Calculations on Pt6CrMo (space group P4/mmm, tetragonal) with MACE-MPA-0 (machine-learned potential) yield a mean atomic volume of 15.4 Å3/atom. With r2SCAN+SOC, we obtain for Al3PtTi2 (space group R-3m, rhombohedral) a mean atomic volume of 15.6 Å3/atom. With SevenNet-0+D3(BJ) (machine-learned potential), we obtain for C6H6O4 (space group P21, monoclinic) a mean atomic volume of 9.5 Å3/atom. Experimentally, it has a volume of 9.73 Å³/atom (173 K, diffraction). With GGA-PBEsol, we obtain for AgY (space group Cmcm, orthorhombic) a mean atomic volume of 23.7 Å3/atom. In experiments on AgY (Pm-3m), the volume is 23.52 Å³/atom (diffraction). With DFT-LDA, we obtain for IrCu (space group Pm-3m) a mean atomic volume of 12.4 Å3/atom. Calculations on AgSnTlS3 (space group Cmcm) (-0.8% biaxial strain in the (001) plane) with GGA-PBEsol yield a mean atomic volume of 22.3 Å3/atom. With rMS-RPBEl, we obtain for PdCaBN (space group P4/nmm, tetragonal) ((110) plane strained biaxially by +2%) a mean atomic volume of 14.2 Å3/atom. With GGA-PBEsol, we obtain for GaCdCuS3 (space group Cc, monoclinic) (P1 configuration, 71% heteroatomic pairs) a mean atomic volume of 20.2 Å3/atom. Calculations on NbVC2 (space group P-6m2, hexagonal) (under 5 GPa) with mBEEF yield a mean atomic volume of 9.8 Å3/atom. Calculations on Cr2MnSiSe6 (space group R3, rhombohedral) with HSE yield a mean atomic volume of 20.5 Å3/atom. With SevenNet-0 (machine-learned potential), we obtain for hexagonal SnMn3 (space group P63/mmc, hexagonal) a mean atomic volume of 14.3 Å3/atom. When it is measured, the volume is 15.77 Å³/atom (diffraction). With GGA-PBEsol, we obtain for PbIn4Au2 (space group I4mm, tetragonal) a mean atomic volume of 23.2 Å3/atom. Calculations on Ti5CrSn2O (space group Cm) with GGA-PBEsol yield a mean atomic volume of 15.1 Å3/atom. Calculations on W3NbSSe7 (space group P3m1, trigonal) with rev-vdW-DF2 yield a mean atomic volume of 20.6 Å3/atom. Calculations on L12 Ir3Ta (space group Pm-3m, cubic) with MACE-MPA-0 (machine-learned potential) yield a mean atomic volume of 15.1 Å3/atom. In experiments on it, the volume is 14.67 Å³/atom (diffraction). With HSE06+D3(BJ), we obtain for C5H12Cl2N4OZn (space group P-1, triclinic) (under 1.5 GPa) a mean atomic volume of 9.5 Å3/atom. When C5H12Cl2N4OZn (P-1) at ambient pressure is measured, the volume is 11.14 Å³/atom (100 K, diffraction). With GGA-PBEsol, we obtain for RbBrF2 (space group R-3m, rhombohedral) a mean atomic volume of 26.9 Å3/atom. With r²SCAN, we obtain for Ir3Si2 (space group P-3m1, trigonal) ((0001) plane strained biaxially by -1%) a mean atomic volume of 14.1 Å3/atom. With GGA-PBEsol, we obtain for CdRbK3P2 (space group R3m, rhombohedral) a mean atomic volume of 36.2 Å3/atom. With DFT-LDA, we obtain for hcp Hf a mean atomic volume of 20.7 Å3/atom. Experiment gives Hf (P63/mmc) a volume of 22.35 Å³/atom (diffraction). With GGA-PBEsol, we obtain for Sr3Sb2O8 (space group R-3m, rhombohedral) ((0001) plane strained biaxially by -2%) a mean atomic volume of 15.3 Å3/atom. Calculations on CoFe8 (space group I4/mmm, tetragonal) with EAM (force field) yield a mean atomic volume of 11.7 Å3/atom. With HSE06+D3, we obtain for C4H8N2O2Se (space group P-1) (-1% biaxial strain in the (010) plane) a mean atomic volume of 9.8 Å3/atom. Calculations on BiCaCsBr6 (space group P-31m, trigonal) with r²SCAN yield a mean atomic volume of 40.5 Å3/atom. Calculations on VWAl (space group P3m1) with TPSS yield a mean atomic volume of 14.6 Å3/atom. With r²SCAN, we obtain for Co4SiGe (space group Pmn21) a mean atomic volume of 10.9 Å3/atom. With r²SCAN, we obtain for hexagonal SnTi3 ((0001) plane strained biaxially by -1%) a mean atomic volume of 17.6 Å3/atom. With PET-OMAD-S+D3(BJ) (machine-learned potential), we obtain for GaAlTe2 (space group Cm, monoclinic) a mean atomic volume of 28.4 Å3/atom. With GGA-PBEsol, we obtain for Ga2Co4Y2La (space group C2/m, monoclinic) a mean atomic volume of 17.4 Å3/atom. Calculations on AlGa3P2As2 (space group Fmm2, orthorhombic) with MS2 yield a mean atomic volume of 21.8 Å3/atom. Calculations on Sc2OS2 (space group P4/nmm, tetragonal) ((001) plane strained biaxially by +1.2%) with TM yield a mean atomic volume of 17.4 Å3/atom. With r²SCAN, we obtain for PbZnPt3Sb (space group P21/m, monoclinic) a mean atomic volume of 19.7 Å3/atom.